First-principles data

Zr6Cu16Al7 intermetallic in Fm-3m; r2SCAN; volume 14.4 Å³/atom
ZnO (zinc oxide), nonmagnetic calculation; r2SCAN; volume 11.9 Å³/atom [measured: ZnO (P63mc): volume = 11.90 Å³/atom (293 K, diffraction)]
Nb5Te2 (niobium telluride) in I4/mmm; rev-vdW-DF2; volume 21.0 Å³/atom
LaRu2SiC in Cmcm, nonmagnetic calculation; r2SCAN; volume 16.1 Å³/atom
Sr3CaMg8(PO4)8 in P-3; PBE0; volume 13.8 Å³/atom
Pb4InTe5 (lead indium telluride) in I4/mmm; r2SCAN+rVV10; volume 33.5 Å³/atom
Y8V7MoO32 (yttrium vanadium molybdenum oxide) in I-4; B3LYP; volume 12.2 Å³/atom
Ga3(BN4O12)(NO2)4(NO3)12 in I-4; HSE06+D3; volume 13.1 Å³/atom
Ti8TaV15O56 (titanium tantalum vanadium oxide) in R3; r2SCAN; volume 15.7 Å³/atom
Y2Ir5B4 (yttrium iridium boride) in Fmmm; PBEsol; volume 13.5 Å³/atom
Hf6C (hafnium carbide) in P-31m; r2SCAN; volume 20.2 Å³/atom
spinel Ni2GeO4; r2SCAN+U; volume 10.0 Å³/atom
L10 VIr in P4/mmm; r2SCAN; volume 13.7 Å³/atom [measured: volume = 13.79 Å³/atom (diffraction)]
BaZn2O3 in Immm; HSEsol; volume 12.9 Å³/atom
MnNi3Ge2 (manganese nickel germanide) in P63/mmc; r2SCAN; volume 12.4 Å³/atom
Tl4ZrS4 (thallium zirconium sulfide) in P-1; r2SCAN+rVV10; volume 26.3 Å³/atom [measured: volume = 26.31 Å³/atom (296 K, diffraction)]
Cu2BeSiTe4 in I-42m; r2SCAN; volume 25.1 Å³/atom
Mo3Rh4 intermetallic in Immm; r2SCAN; volume 14.4 Å³/atom
LaZr2N2 (lanthanum zirconium nitride) in Immm; r2SCAN; volume 17.4 Å³/atom
Y16Bi15WO48 (yttrium bismuth tungsten oxide) in R3; r2SCAN; volume 15.5 Å³/atom
AgZnInTe3 in Cm; r2SCAN+rVV10; volume 31.6 Å³/atom
NaTbSi2O6 in P-1; r2SCAN; volume 14.1 Å³/atom
Tb3Al in Pm-3m; r2SCAN; volume 27.0 Å³/atom
Co2InSn intermetallic in Fm-3m; r2SCAN; volume 15.0 Å³/atom